First-principles data

ordered InP0.75As0.25 in Amm2, uniaxial strain ε = +2% along [001] by DFT (PBEsol) → unit cell dimension a 4.167 Å, unit cell dimension b 8.331 Å, unit-cell edge length c 12.09 Å, calculated density 4.963 g/cm^3, nearest-neighbor distance averaged over all atoms 2.562 Å, smallest first-neighbour distance of arsenic 2.609 Å
ordered Si0.5Ge0.5 in P3m1 by DFT (PBEsol) → unit cell dimension a 3.933 Å, unit-cell edge length c 19.21 Å, calculated density 3.898 g/cm^3, nearest-neighbor distance averaged over all atoms 2.387 Å, smallest first-neighbour distance of silicon 2.345 Å, longest Si–X distance (X = first-shell neighbor) 2.410 Å
CsPbBr3 in Pnma by DFT-LDA → unit cell dimension a 9.435 Å, unit cell dimension b 4.476 Å, unit-cell edge length c 16.24 Å, calculated density 5.615 g/cm^3, nearest-neighbor distance averaged over all atoms 3.047 Å; vs measured: a = 8.206, b = 8.258, c = 11.757 Å (orthorhombic perovskite, 300 K, Pbnm setting, powder XRD, on the paper's own axes), density = 4.86 g/cm³ (orthorhombic)
ScInGaN3 in P3m1, uniaxial strain ε = +2.25% along [1-100] by DFT (PBE) → unit cell dimension a 3.479 Å, unit-cell edge length c 8.319 Å, calculated density 5.254 g/cm^3, nearest-neighbor distance averaged over all atoms 2.051 Å, smallest first-neighbour distance of indium 2.144 Å, longest In–X distance (X = first-shell neighbor) 2.194 Å